DFT results

compound; symmetry; case; experimental value; method; remark; result
YSc₂GaN₄ (yttrium scandium gallium nitride); I4/mmm; (100) biaxial strain, ε = -2%; -; SevenNet-l3i5 (machine-learned potential); -; "strain energy Es 13.19 meV per atom; average in-plane stress (σxx + σyy)/2 (tensile > 0) -9.210 GPa"
TiTaNbC₃ (titanium tantalum niobium carbide); P3̄m1; ordered, space group P3̄m1, 33% unlike pairs; -; PBE; doubtful: it includes the strain energy of another functional's geometry; E − E(P3m1 ordering) 0.048 meV per atom
TiNbGe₂Si₂; F222; -; -; PW91; -; N(E) within ~0.2 eV of EF 0.301 states/eV per atom
GaAl₃N₄ (gallium aluminum nitride); P3m1; -; Al0.75Ga0.25N (alloy, wurtzite, P63mc): band gap = 5.25 eV (film, 300 K, deep-UV photoluminescence); WC; -; computed Eg 3.2 eV
WAlCrN₃ (tungsten aluminum chromium nitride); R32; -; -; SevenNet-l3i5 (machine-learned potential); -; ΔEf -0.5 eV atom⁻¹
calcium metaantimonate (CaSb₂O₆); P3̄1m; with the lattice vectors of PbSb₂O₆; -; PBEsol; -; "frequency of the lowest Γ-point optical mode (negative values denote imaginary frequencies) 121.8 cm-1; average high-frequency dielectric constant 3.554; orientationally averaged refractive index in the long-wavelength limit 1.885; ne − no -0.208"
InGaN₂ (indium gallium nitride); R3̄m; with the lattice vectors of InAlN₂; In0.5Ga0.5N (alloy, wurtzite, P63mc): band gap = 1.75 eV (film, 295 K, optical absorption); HSE06@PBE; -; computed Eg 1.8 eV
cubic sodium tantalate; Pm3̄m; uniaxial strain ε = -1.5% along [001]; unstrained NaTaO3 (Pm-3m): volume = 12.15 Å³/atom (diffraction); PBE; -; V/N 12 A^3/atom
HfMoN₂ (hafnium molybdenum nitride); P6̄m2; (0001) biaxial strain, ε = +2%; -; r2SCAN; -; V/N 11 A^3/atom
In₃Al₂P₅ (indium aluminum phosphide); R3m; uniaxial strain ε = +0.8% along [0001]; -; PBEsol; -; V/N 23 A^3/atom
AlGa₃N₄ (aluminum gallium nitride); P4̄3m; -; -; PBEsol; -; hole conductivity effective mass (directional harmonic mean) 0.466 m0
palladium sulfide (PdS); P4₂/mmc; -; PdS (P42/m): volume = 17.07 Å³/atom (diffraction); PBEsol; -; V/N 18 A^3/atom
GeHf₂C₂Sn; P3m1; -; -; LAK; doubtful: it includes the strain energy of another functional's geometry; ΔEf 0.1 eV atom⁻¹
Bi5SbS9; -; sheet, +3% biaxial strain in its plane; -; PET-OMAD-S (machine-learned potential); -; "strain energy Es 11.31 meV per atom; mean in-plane 2D stress (positive = tensile) 2.106 N/m"
ZrHfO₄ (zirconium hafnium oxide); Pmmn; with the lattice vectors of ZrTiO₄; -; revTPSS; doubtful; hole conductivity effective mass (directional harmonic mean) 1.125 m0
BiAlS₃ (bismuth aluminum sulfide); R3c; -; -; PBE; -; computed Eg 1.4 eV
Sc₄GeO₈; C2/m; -; -; MACE-MPA-0 (machine-learned potential); -; incompressibility 116 GPa
YLuSe₂F₂; R3̄m; (0001) biaxial strain, ε = +1.6%; -; PBE; -; lattice strain perpendicular to the (0001) planes -0.740 %
lanthanum oxychloride (LaOCl); P4/nmm; -; -; HSE06@PBE; -; computed Eg 6.0 eV
BaAu₂ intermetallic; P6/mmm; -; -; PBEsol; doubtful; "N(E) within ~0.2 eV of EF 0.311 states/eV per atom; mean magnitude of the group velocity on the Fermi surface 6.848 10⁵ m/s"
GeInSbTe₄; -; nanosheet, with the lattice vectors of GeBiSbTe₄; -; PBE; doubtful; E_vac − E_CBM 4.9 eV
ScNi₂Si₂ (scandium nickel silicide); I4/mmm; -; -; WC; -; N(E) within ~0.2 eV of EF 0.683 states/eV per atom
TiTaO4; Pmn21; -2% biaxial strain in the (100) plane; -; PBE; -; "first-shell O bond distance (max.) 2.076 Å; lattice strain perpendicular to the (100) planes 1.829 %"
WSn₃Te₈ (tungsten tin telluride); P6̄m2; with the lattice vectors of WMo₃Te₈; -; rVV10; -; "average nearest-neighbor distance ⟨dNN⟩ 2.986 Å; ⟨d⟩ from the Sn site to its 6 NNs 3.070 Å"